* B2 CoAl: DFT (PBE) volume 11.7 Å³/atom
* rhombohedral LaOF [R-3m, no. 166]: DFT (PBEsol) volume 15.5 Å³/atom; vs measured: volume 15.96 Å³/atom (diffraction)
* wurtzite InAs [P6_3mc, no. 186]: DFT-LDA volume 27.3 Å³/atom; vs measured: InAs (F-43m): volume 27.79 Å³/atom (diffraction)
* zinc-blende AlP: DFT (PBEsol) volume 20.5 Å³/atom
* SrAu2Si2 [I4/mmm, no. 139]: LAK volume 20.5 Å³/atom; vs measured: volume 19.36 Å³/atom (diffraction)
* hcp Mg: CHGNet 0.3.0 (machine-learned potential) volume 22.8 Å³/atom; vs measured: volume 23.79 Å³/atom (diffraction)
* TiNbMoRu [F-43m, no. 216]: SevenNet-0 (machine-learned potential) volume 15.9 Å³/atom
* wurtzite BP [P63mc], +2% uniaxial strain along [0001]: GFN1-xTB (tight binding) volume 12.2 Å³/atom; vs measured: unstrained BP (F-43m): volume 11.68 Å³/atom (diffraction)
* Li2AuSn [F-43m, no. 216], external pressure of 4 GPa: DFT (PBEsol) volume 15.8 Å³/atom; vs measured: Li2AuSn (F-43m) at ambient pressure: volume 16.68 Å³/atom (diffraction)
* Cs2AgBiBr6 double perovskite, external pressure of 1.5 GPa: MS2 volume 34.3 Å³/atom
* dolomite CaMgC2O6 [R-3], at 4 GPa: PET-OMAD-S (machine-learned potential) volume 10.2 Å³/atom; vs measured: CaMgC2O6 (R-3) at ambient pressure: volume 10.71 Å³/atom (diffraction)
* antifluorite Na2S, under biaxial strain of -1% in the (001) plane: MACE-MPA-0+D3(BJ) (machine-learned potential) volume 22.2 Å³/atom; vs measured: unstrained Na2S (Fm-3m): volume 23.39 Å³/atom (diffraction)
* Ta [Im-3m, no. 229], under biaxial strain of +1.5% in the (001) plane: PET-MAD-S 1.6 (machine-learned potential) volume 18.3 Å³/atom; vs measured: unstrained Ta (Im-3m): volume 18.01 Å³/atom (diffraction)
* GaP: WC volume 20.6 Å³/atom; vs measured: volume 20.24 Å³/atom (diffraction)
* calcite-type MgCO3, under biaxial strain of -0.5% in the (0001) plane: PBE+D4 volume 9.6 Å³/atom; vs measured: unstrained MgCO3 (R-3c): volume 9.30 Å³/atom (diffraction)
* HfNb3B8 [P6/mmm, no. 191]: DFT (PBE) volume 9.4 Å³/atom